goethite (FeO(OH)) (Pnma): calculated and measured properties

Lattice thermal conductivity at 300 K
- experiment: 2.91 W/(m K) (thermal conductivity, goethite, polycrystal, 298 K)
- calculated, r²SCAN+U: 14 W/(m K)

Volume
- experiment: 8.55 Å³/atom (298 K, diffraction)
- experiment: 8.63 Å³/atom (273 K, diffraction)
- calculated, r²SCAN+rVV10: 8.54 Å³/atom
- calculated, r²SCAN+U: 8.72 Å³/atom
- calculated, r²SCAN: 8.65 Å³/atom
- calculated, GGA-PBE: 8.82 Å³/atom
- calculated, r²SCAN+U+rVV10: 8.61 Å³/atom
- calculated, SevenNet-0 (machine-learned potential): 8.891 Å³/atom
- calculated, MACE-MPA-0 (machine-learned potential): 9.137 Å³/atom